Calculated properties

1. SiGe in Imm2, (110) biaxial strain, ε∥ = -1.2%: PBEsol (remark: doubtful: the k-points may have missed a band edge, or a crossing of bands) computed widest gap near the Fermi level 0.379 eV, computed gap between filled and empty levels 0.379 eV [experimental value: Si0.5Ge0.5 (alloy, amorphous): optical gap 1.45 eV (film, hydrogenated a-Si,Ge:H, about 50 at.% Ge, glow discharge, Tauc plot)]
2. B1 ZnO: HSE06@PBE computed widest gap near the Fermi level 2.505 eV, computed gap between filled and empty levels 2.505 eV [experimental value: ZnO (phase not stated): band gap 3.37 eV (bulk literature value)]
3. LuKS₂ in C2/m, bismuth dopant on a sulfur site (Bi(S)), -1.5% (101̄0) epitaxial strain, dopant fraction 1/18: r²SCAN0 (remark: doubtful) computed widest gap near the Fermi level 1.625 eV [experimental value: LuKS2 (R-3m): optical gap 4.03 eV (at room temperature, by photoluminescence excitation, on Eu-doped single-crystalline platelets)]
4. InGa2Al5N8 in P-42m, neutral In-on-Al antisite (site 2 of 2), 32-atom cell: r2SCAN computed widest gap near the Fermi level 2.666 eV, computed gap between filled and empty levels 2.666 eV